According to PBEsol, Nb5Ir7 [Pmm2] ([010] axis strained uniaxially by +2.4%) has a V/N of 15.5 Å3/atom. At the PBEsol level, FeCr2Te4 [C2/m] shows a V/N of 20.9 Å3/atom. At the SevenNet-0 (machine-learned potential) level, V6SnPb [Pm-3] shows a V/N of 15.5 Å3/atom. At the MACE-MPA-0 (machine-learned potential) level, TlMgBiI6 [P312] shows a V/N of 46.4 Å3/atom. According to PET-OMAD-S+D3(BJ) (machine-learned potential), Cs4K2SbP [P-6m2] ([0001] axis strained uniaxially by +1%) has a V/N of 40.8 Å3/atom. At the SevenNet-0 (machine-learned potential) level, Pb5Ge3O8 [I4mm] shows a V/N of 18.9 Å3/atom. According to PBEsol, Fe3Ni2 [P4/mmm] has a V/N of 10.8 Å3/atom. According to MEAM (force field), YPd [Cmcm] has a V/N of 21.7 Å3/atom. According to PET-OMat-S (machine-learned potential), V2InGe [P4/mmm] has a V/N of 16.3 Å3/atom. According to r2SCAN, manganese metal [Pm-3n] has a V/N of 10.5 Å3/atom. Experimentally, Mn (I-43m) has a volume of 12.21 Å³/atom (298 K, diffraction). At the SCAN level, K2PtI3Br [Amm2] shows a V/N of 39.4 Å3/atom. At the MACE-MPA-0 (machine-learned potential) level, cobalt(II) telluride [I4/m] shows a V/N of 19.4 Å3/atom. At the SevenNet-0 (machine-learned potential) level, WCu3Al2 [P63/mmc] shows a V/N of 13.4 Å3/atom. At the HSE06 level, Cs2NaBi [P63/mmc] shows a V/N of 48.7 Å3/atom. At the rVV10 level, C22H12S2 [P21] (P = 2 GPa) shows a V/N of 9.3 Å3/atom. In experiments on C22H12S2 (P21) at ambient pressure, the volume is 10.66 Å³/atom (293 K, diffraction). According to PBEsol, WZnAl2 [Pmm2] has a V/N of 14.9 Å3/atom.